Computed values

Q: What does PBEsol give for a film with its surfaces parallel to the (100) planes of Fe4Co (~11 Å slab cut parallel to the {211} planes of the cubic parent structure) (remark: doubtful)?
A: The N(E) within ~0.2 eV of EF is 0.638 states/eV per atom and the spin polarisation in the vicinity of the Fermi level is -27.04 %.

Q: What does PBEsol give for a neutral Cl vacancy (next to 1 Cd and 2 Mg) in a sheet of MgCdCl4 (24-atom cell) (remark: doubtful)?
A: The electron affinity is 4.6 eV.

Task: estimate the HSE06 result for a freestanding sheet of vanadium(III) oxychloride (VOCl) [Pmmn] (N = 2 layers).
Answer: max. atomic spin moment ms 1.876 Bohr magnetons

Q: What does TPSS give for BaSrTi2O6 [Amm2]?
A: The computed Eg is 2.1 eV.
When Ba0.5Sr0.5TiO3 (alloy, Pm-3m) is measured, the optical gap is 3.05 eV (film, spin-coated at 5500 rpm on Si, annealed at 850 C, Tauc plot from reflectance).

Q: What does SevenNet-l3i5 (machine-learned potential) give for a neutral O_i center in KInS2 [R-3m] (28-atom simulation cell, with respect to the elemental phases)?
A: The formation energy E_f is -0.7 eV.

Q: What does r2SCAN give for a (111)-oriented surface of cubic titanium hydride (12.8 Å thick layer) (remark: doubtful: it includes the strain energy of another functional's geometry)?
A: The surface energy is 1.4 J m-2.

Task: estimate the PBE+D3(BJ) result for a neutral F vacancy (1-fold site) in BiF5 [I4/m] (24-atom cell).
Answer: net spin magnetisation per cell 1 Bohr magnetons and max. atomic spin moment ms 0.258 Bohr magnetons

Task: estimate the PBEsol+D3 result for a freestanding sheet of thallium gallium disulfide (TlGaS2) [P3m1] (1 ML) (remark: doubtful).
Answer: electron affinity 5.3 eV

Task: estimate the PBEsol result for a (110)-oriented surface of ordered Ta0.5Nb0.5C [P4/mmm] (8.9 Å thick layer).
Answer: E_vac − EF 3.7 eV

Q: What does PBE+D3(BJ) give for ordered In0.5AlGa0.5O3 [R3] (remark: doubtful: it includes the strain energy of another functional's geometry)?
A: The ΔE_mix vs. R3 InGa3O6 and R3 InAl3O6 is -1.437 meV atom⁻¹.

Task: estimate the PBEsol result for Pb3As2O8 [C2].
Answer: atomic volume 15 Å³ per atom
Measurements on Pb3As2O8 (P21/c) find a volume of 15.04 Å³/atom (diffraction).

Task: estimate the PET-OMAD-S+D3(BJ) (machine-learned potential) result for ordered W0.5Mo0.5SSe [Pm].
Answer: B0 76 GPa

Task: estimate the r²SCAN+rVV10 result for Bi2V2O7Cl [P1] (dopants close together).
Answer: computed maximum bandgap in the neighbourhood of the Fermi energy 1.609 eV and computed E_gap (HOMO-LUMO) 0.748 eV

Task: estimate the optB88-vdW result for the (11-20) surface of Zr2CN [R-3m] (4.9 Å film).
Answer: N(E) within ~0.2 eV of EF 0.436 states/eV per atom

Task: estimate the WC result for Bi3GaO6 [R3].
Answer: hole effective mass (harmonic mean over directions) 1.449 m0

Q: What does HSE06 give for a (010)-oriented surface of marcasite-type osmium diphosphide (11.8 Å thick layer)?
A: The electron affinity is 4.7 eV.

Task: estimate the CHGNet 0.3.0 (machine-learned potential) result for a (11-20)-oriented surface of L11 CoPt [R-3m] (6.7 Å thick layer).
Answer: surface energy 1.4 J m-2

Task: estimate the PBE result for the (11-20) surface of CdHgZn3S5 [R3m] (5.9 Å film).
Answer: electron affinity 4.0 eV

Task: estimate the r2SCAN result for titanium aluminide (TiAl) [P4/nmm].
Answer: N(E) within ~0.2 eV of EF 0.912 states/eV per atom and average Fermi velocity 2.585 10⁵ m/s

Q: What does PBEsol give for a neutral Vac_Sn center (6-fold site) in Sn4As3 [R-3m] (28-site supercell, μ_Sn at the Sn-rich limit)?
A: The formation energy E_f is 1.0 eV.

Q: What does PET-OMat-S+D3(BJ) (machine-learned potential) give for a Br_Te center in ZrGeTe [P4/nmm] (site fraction 1/8)?
A: The substitutional energy is -0.1 eV.

Task: estimate the MACE-MPA-0 (machine-learned potential) result for a neutral H_i center in TiMn2B6 [R-3m] (36-atom simulation cell, with respect to the elemental phases).
Answer: formation energy E_f 1.2 eV

Q: What does PBEsol give for a Hg_Au center in AuCuSn2 [P-3m1] (x_Hg = 16.7%)?
A: The a-axis lattice constant is 4.261 Å, the lattice parameter c is 5.242 Å, the average nearest-neighbor distance at the 8-coordinate dopant site is 2.857 Å and the volume change per atom is 1.554 %.

Q: What does PBE give for ordered ScTa0.5Nb0.5O4 [P2]?
A: The atomic volume is 12 Å³ per atom.